Formula, Symmetry, Theory, Remark, Enthalpy of formation [eV per atom], experiment
hexagonal Al2Pd, P-62m, GGA-PBEsol, -, -0.61, -
CaSrSi, F-43m, PET-MAD-S 1.6+D3(BJ) (machine-learned potential), -, -0.50, -
tetragonal MoTaN, P4/nmm, HSE, doubtful: it includes the strain energy of another functional's geometry, -0.88, -
trigonal ordered MoPtSe3.5Te0.5, P3m1, r²SCAN, doubtful: it includes the strain energy of another functional's geometry, -0.38, -
rhombohedral In3Sc4N7, R3m, vdW-DF3-opt2, doubtful: it includes the strain energy of another functional's geometry, -1.16, -
trigonal AlInScN3, P3m1, r²SCAN, -, -1.10, -
orthorhombic Li4W5Ta, Cmmm, DFT-LDA, -, 0.54, -
tetragonal Hg2SiS4, I-42m, GGA-PBEsol, -, -0.42, -
monoclinic SiO2, Cc, TM, -, -2.84, "formation enthalpy = -907.4 kJ/mol (298.15 K, assessed thermochemical data)"
monoclinic ZnCaP, C2/m, GGA-PBEsol, -, -0.79, -
trigonal Zr2NbSiC4, P3m1, MACE-MPA-0 (machine-learned potential), -, -0.02, -
rhombohedral ordered AlP0.6Sb0.4, R3m, MS0, -, -0.50, -
CsCl-type RuTi, -, DFT-LDA, -, -0.74, formation enthalpy = -154 kJ/mol (by calorimetry)
tetragonal ZnIrFe2, P4/mmm, AM05, doubtful: it includes the strain energy of another functional's geometry, -0.01, -
rhombohedral ordered Ba0.25Ca0.75Si2, R32, DFT-LDA, -, -0.44, -
orthorhombic In3Cu4Au, Pmm2, r²SCAN, -, 0.05, -
LaTiBiO6, P312, MACE-MPA-0 (machine-learned potential), -, -2.49, -
trigonal Sn7Ge3Si2, P3m1, GGA-PBEsol, -, 0.09, -
rhombohedral La2CdSiO6, R-3, r²SCAN, -, -3.00, -
rhombohedral ordered In0.8Al0.2P0.8Sb0.2, R3m, r2SCAN+rVV10+SOC, -, -0.33, -
trigonal Al2Pt2LaSc, P-3m1, r2SCAN+SOC, -, -1.15, -
Na2AgAsSe4, I-4, GGA-PBEsol, -, -0.44, -
cubic GaPtSi, F-43m, r2SCAN+rVV10, -, -0.53, -
hexagonal Sc2GeTe, P6_3/mmc, revTPSS, -, -1.14, -
tetragonal Nb2YGe2, I4/mmm, DFT-LDA, -, -0.66, -
monoclinic Pb3SSe2, C2/c, HSE, -, -0.59, -
rhombohedral In7P5Sb2, R3m, PBEsol+D3, doubtful: it includes the strain energy of another functional's geometry, -0.11, -
Sn3ZrS7Te, P3m1, DFT-LDA, doubtful: it includes the strain energy of another functional's geometry, -0.80, -
cubic Al2RhIr, Fm-3m, MS1, -, -1.12, -
tetragonal AuHf, P4/nmm, MACE-MPA-0 (machine-learned potential), -, -0.55, -
monoclinic AlGaInPTe3, Cm, GGA-PBEsol, -, -0.30, -
tetragonal ordered AgBr0.2I0.8, I4/mmm, DFT-LDA, doubtful: it includes the strain energy of another functional's geometry, -0.35, -